r2SCAN+D3(BJ) run on Cu2ZnCdGa2S6 (P1), -2.4% biaxial strain in the (001) plane finished: theoretical direct band gap = 0.920 eV
r2SCAN+rVV10 run on La2FeGaC (P4/mmm) finished: DOS near EF (about ±0.2 eV) = 0.764 states/eV per atom, electron spin polarization in an energy window around EF = -17.88 %, largest local magnetic moment (spin contribution) = 1.795 Bohr magnetons
AFQMC run on CaH2Se2 (P-3m1) finished: cohesive energy = 3.225 eV per atom
DFT (r2SCAN) run on SrBiFeZrO6 (R3) (remark: not the ground state) finished: formation enthalpy = -2.49 eV per atom
PBEsol+D3(BJ) run on Na3TeF (Pm-3m), under biaxial strain of +1% in the (001) plane finished: atomic volume = 19.3 Å3/atom
DFT (LDA) run on CoCrS2Br2, sheet, +2% uniaxial strain along a shortest lattice vector, other dimensions held finished: magnetic moment per atom = 0.50 Bohr magnetons per atom
DFT (r2SCAN) run on Ni2Cu3Au3 (P2/m) finished: atomic volume = 13.8 Å3/atom
hybrid DFT (HSE06) run on BeCd5S2Te4 (P3m1) finished: theoretical direct band gap = 1.067 eV, hole eff. mass (directional harmonic avg.) = 0.309 m₀
DFT (r2SCAN) run on Nb2NiBi (P2_1/m), under biaxial strain of +1% in the (010) plane, other dimensions fixed finished: average nearest-neighbour interatomic distance = 2.618 Å, shortest bond length from Ni to its first coordination sphere = 2.594 Å, distance from nickel to the furthest atom in its first coordination sphere = 2.659 Å
GAM run on TlFeCl6 (R-3), uud spin arrangement finished: magnetic moment per atom = 0.21 Bohr magnetons per atom
hybrid DFT (HSE06) run on BiTl2FeO6 (P1), parallel spins finished: magnetic moment per atom = 0.50 Bohr magnetons per atom
hybrid DFT (HSE06) run on WSe2 (P-6m2) finished: theoretical direct band gap = 1.949 eV [measured: WSe2 (P63/mmc): smallest direct gap 1.69 eV (0 K, reflectance of the A exciton)]
HSE12s run on CoNi4 (I4/mmm) finished: magnetic moment per atom = 1.09 Bohr magnetons per atom
rev-vdW-DF2 run on VB2F8 (C2/m) finished: formation enthalpy = -2.75 eV per atom
DFT (PBEsol) run on Hf2Zr2TiO10 (R3m) finished: theoretical Eg = 2.01 eV
DFT (r2SCAN) run on Pb2NbTaO6 (P4/mmm), at 4 GPa finished: atomic volume = 13.1 Å3/atom